When Heusler TiFe₂Sn in No. 225 (under biaxial strain of -1.6% in the (001) plane) is calculated with PET-OMat-S (machine-learned potential), the volume is 13.5 Å³/atom. Experiment gives unstrained TiFe2Sn (Fm-3m) a volume of 14.01 Å³/atom (diffraction).

We ran WC on K3Bi in Fm-3m (at 2 GPa) and found that its mean electron mass is 0.09 m_e.

We ran PBEsol on PdSi in No. 62 (using the NiSi cell parameters) and found that its density of states within about 0.4 eV of the Fermi level is 0.201 states/eV per atom.

When HfZrSi₂O₈ in No. 119 is calculated with LDA, the calculated smallest direct gap is 4.989 eV.

When Co3Fe in Pm-3m is calculated with PBE, the elastic Debye temperature is 474.0 K.

When BePbSTe in No. 160 (uniaxial strain ε = +1.2% along [112̄0]) is calculated with rev-vdW-DF2, the volume is 23.1 Å³/atom.

When Hf₃NbO₈ in No. 38 (uniaxially strained by -3% along [010], zero transverse strain) is calculated with PBEsol, the mean distance to the nearest neighbour is 2.037 Å, the shortest distance from Hf to its first shell of neighbours is 2.028 Å and the longest distance from Hf to its first shell of neighbours is 2.319 Å.

When hcp Ir in No. 194 (at 5 GPa) is calculated with LDA, the lowest optical phonon at the zone centre (negative if imaginary) is 132.8 cm⁻¹.

We ran revTPSS on Sn₄S₂SeTe in No. 6 (using the Ge₄S₂SeTe cell parameters) and found that its calculated band gap is 0.00 eV.

When a two-dimensional (2D) nanosheet of Nb₃WS₄Se₄ (uniaxially strained in-plane by +3%, normal to a shortest lattice vector) is calculated with LDA, the mean distance to the nearest neighbour is 2.456 Å, the height between the outermost atoms is 3.292 Å, the shortest distance from S to its first shell of neighbours is 2.397 Å, the longest distance from S to its first shell of neighbours is 2.464 Å and the transverse strain in the plane is -0.798 %.

We ran PBE0 on Sc₃Al₂InN₆ in No. 12 and found that its calculated band gap is 2.67 eV.

We ran PBEsol+SOC on Na in No. 229 and found that its elastic constant C44 is 6.33 GPa and its Poisson's ratio (Hill average) is 0.344. When it is measured, the C44 is 4.19 GPa (cubic, single crystal, 299 K) and the Poisson's ratio is 0.34.

We ran PBEsol on Ta2O5 in Cm and found that its hole mass (harmonic mean over directions) is 2.278 m_e.

We ran PBE0 on HfZrSe₄ in No. 115 and found that its calculated smallest direct gap is 1.793 eV.

We ran PBE+D3(BJ) on K₂CaH₂Br₂ in No. 123 (remark: doubtful) and found that its hole mass (harmonic mean over directions) is 2.224 m_e.

When In₆Se₇ in No. 11 (uniaxial strain ε = -1.6% along [010]) is calculated with r²SCAN, the energy relative to the unstrained cell is 1.434 meV/atom and the uniaxial stress, positive in tension is -1.071 GPa.

When FeCoSi₄ in No. 166 (uniaxial strain ε = +2.4% along [11̄00]) is calculated with PBEsol, the mean transverse strain is -0.867 %.

When Al₄Se₃S in No. 156 is calculated with PBE+D3(BJ), the bulk modulus is 31 GPa.

When TiMoS₃Te in No. 156 (using the ZrMoS₃Te cell parameters) is calculated with PBE+D3(BJ), the density of states within about 0.2 eV of the Fermi level is 0.533 states/eV per atom.

When PbAl₂TiO₆ in No. 164 (using the PbAl₂SiO₆ cell parameters) is calculated with PBE+D3(BJ), the mean distance to the nearest neighbour is 1.891 Å and the mean distance from the Ti site to its 6 nearest neighbours is 1.985 Å.

When MgZn2-type TiZn₂ (under biaxial strain of +1.5% in the (0001) plane) is calculated with optB86b-vdW (remark: doubtful), the density of states within about 0.4 eV of the Fermi level is 1.115 states/eV per atom.

When BaSrO₂ in No. 123 (at 3 GPa) is calculated with PBE, the calculated band gap is 2.09 eV.

We ran HSE06@PBE on hexagonal CdTe (under biaxial strain of +3% in the (0001) plane) and found that its calculated band gap is 1.09 eV. In the lab, CdTe (P63mc) shows a band gap of 1.47 eV (film, UV-Vis absorption).

We ran GW (G0W0@PBE) on Na₃BrI₂ in No. 164 (under biaxial strain of +3% in the (0001) plane) and found that its calculated smallest direct gap is 5.358 eV.